Crystal; Symmetry; Case; Theory; Remark; Result; observed
MoO8V2; Cmm2, No. 35; -2.25% uniaxial strain along [010], other dimensions held; r2SCAN; -; "E_strain 6.309 meV atom⁻¹; uniaxial stress (+ tensile, − compressive) -6.817 GPa"; -
indium tantalate; Cmmm, No. 65; on the lattice of GaTaO4; SG4; without LO-TO splitting; highest optical phonon frequency at Γ 950 1/cm; unstrained InTaO4 (P2/c): highest zone-centre phonon 829 cm⁻¹ (powder, Raman scattering)
KIrSe2; R3m; -; PET-OMat-S (machine-learned potential); -; "lowest zone-center optical phonon frequency (negative if imaginary) 90.91 1/cm; mean κ_lat (T = 300 K) 6.114 W/m-K; κ_lat ⊥ c at 300 K 8.495 W/m-K; c-axis lattice thermal conductivity at 300 K 1.354 W/m-K; average lattice thermal conductivity of the isotopically pure crystal at 300 K 6.199 W/m-K"; -
magnesium metasilicate post-perovskite; Cmcm, No. 63; +2.25% shear strain between [010] and [100]; PET-OMat-S (machine-learned potential); -; lowest zone-center optical phonon frequency (negative if imaginary) 190.8 1/cm; -